First-principles data

Compound	Symmetry	System	Method	Remark	Result	experiment
Ni2B	I4/mcm	-	DFT-PBEsol	-	a-axis lattice constant 4.9192 Å; lattice parameter c 4.2095 Å	a = 4.989, c = 4.246 Å (CuAl2 type, X-ray powder diffraction)
Ru	P63/mmc	under a constant hydrostatic pressure of 4 GPa	DFT-r2SCAN	-	a-axis lattice constant 2.693 Å; lattice parameter c 4.246 Å	-
wurtzite Ga0.75Sc0.25N with Lu on 8.33% of the cation sites	-	stress-free, one quasi-random Ga32Sc12Lu4N48 cell	DFT-r2SCAN	not checked against measurements	unit-cell parameter a 3.322 Å; lattice constant c 5.213 Å	-
PtHg	P4/mmm	-	RPBE	-	a-axis lattice constant 3.055 Å; lattice parameter c 3.976 Å	a = 2.971, c = 3.825 Å (diffraction)
wurtzite-type AlN containing Zr at 12.5% of cation sites and charge-balancing cation vacancies at 4.17% of cation sites	-	zero pressure, one Al₄₀Zr₆N₄₈ SQS	DFT (LDA)	not checked against measurements	unit-cell parameter a 3.168 Å; lattice constant c 4.919 Å	-
(Ca, Si)-codoped w-AlN with Ca on 8.33% and Si on 8.33% of cation sites	-	zero pressure, one Al₄₀Ca₄Si₄N₄₈ SQS	DFT-r2SCAN	not checked against measurements	unit-cell parameter a 3.145 Å; lattice constant c 5.042 Å	-
Hf-substituted perovskite SrTiO₃ (1 Hf on Ti sites per 4 formula units)	-	(111) film clamped to the lattice of SrRuO3, space group P1, pseudocubic axes a ≤ b ≤ c	r2SCAN+rVV10	not checked against measurements; for one orientation of the dopants	cell parameter a 3.915 Å; b-axis lattice constant 3.919 Å; lattice parameter c 3.956 Å; volume per f.u. 60.69 Å³; mean interoctahedral B–X–B bond angle 167.8 degrees; maximum lattice angle deviation from 90° 0.8 degrees	-
wurtzite-type ZnO containing Si at 4.17% of cation sites and charge-balancing cation vacancies at 4.17% of cation sites	-	zero pressure, one Zn₄₄Si₂O₄₈ SQS	DFT-PBEsol	not checked against measurements	unit-cell parameter a 3.220 Å; lattice constant c 5.196 Å	-